Nb5 Si2 Ta1 [P-4m2] was studied in AM05, where its cell volume per atom equals 16 Å³ per atom. Co1 In1 Ir1 Lu1 [F-43m] was studied in OFR2, where its cell volume per atom equals 16 Å³ per atom. Within r²SCAN, Br6 Ge1 Rb1 Sb1 [P312] (under uniaxial strain of +1% in the [0001] direction) is found to have a cell volume per atom of 39 Å³ per atom. Within PET-OMat-S+D3(BJ) (machine-learned potential), Ba1 Mg2 Sb2 [P-3m1] is found to have a cell volume per atom of 32 Å³ per atom. Experiment gives it a volume of 31.92 Å³/atom (diffraction). Within PET-OMAD-S (machine-learned potential), Mo2 Ru4 Si5 Ta1 [I4/mmm] is found to have a cell volume per atom of 13 Å³ per atom. Cd3 Se1 Sn2 Te4 [R-3m] was studied in rVV10, where its cell volume per atom equals 30 Å³ per atom. AsVO4 [I41/amd] was studied in r²SCAN, where its cell volume per atom equals 12 Å³ per atom. Within AM05, BaBi2Al2O7 [R32] (+0.75% biaxial strain in the (0001) plane) is found to have a cell volume per atom of 18 Å³ per atom. Within HSE06+D3(BJ), In3GaSe3S [Cm] (+1.5% uniaxial strain along [001]) is found to have a cell volume per atom of 26 Å³ per atom. Within r²SCAN, Nb1 W3 [Ama2] is found to have a cell volume per atom of 17 Å³ per atom. Ga1 I5 Rb4 [I4] was studied in GGA-PBEsol, where its cell volume per atom equals 46 Å³ per atom. Al1 As1 Mg1 O1 [Pca21] was studied in r²SCAN, where its cell volume per atom equals 17 Å³ per atom. Within r²SCAN+SOC, Cd2HgZn3Te6 [P3m1] is found to have a cell volume per atom of 32 Å³ per atom. Ta2Pt3 [I4/mmm] was studied in optB86b-vdW, where its cell volume per atom equals 16 Å³ per atom. Within r²SCAN+D3(BJ), Hf6 Se3 Te1 [Amm2] (+0.5% isotropic strain within the (001) plane) is found to have a cell volume per atom of 22 Å³ per atom. Ba3HfZrTiO9 [P3m1] (+1% biaxial strain in the (0001) plane) was studied in r²SCAN, where its cell volume per atom equals 14 Å³ per atom. Hf6 In3 Nb2 W1 [Cmmm] was studied in r²SCAN, where its cell volume per atom equals 21 Å³ per atom. Li1 P1 Sr1 [P63/mmc] was studied in DFT-LDA, where its cell volume per atom equals 21 Å³ per atom. Within PET-OMAD-S (machine-learned potential), Ca1 S2 Y1 [P4/mmm] is found to have a cell volume per atom of 21 Å³ per atom. Within GGA-PBEsol, Ge1 In2 Mg1 N4 [I-42m] is found to have a cell volume per atom of 14 Å³ per atom. Within GGA-PBEsol, Cl6 Cs2 Na1 Rh1 [Fm-3m] is found to have a cell volume per atom of 26 Å³ per atom. Al4N2PSb [Pm] (+1% uniaxial strain along [001]) was studied in GGA-PBEsol, where its cell volume per atom equals 16 Å³ per atom. Within MACE-MPA-0 (machine-learned potential), In2 P4 Sn1 Zn1 [I-42m] is found to have a cell volume per atom of 25 Å³ per atom. Ba2 Br2 C1 N2 [C2/m] (-1% isotropic strain within the (001) plane) was studied in r²SCAN, where its cell volume per atom equals 27 Å³ per atom.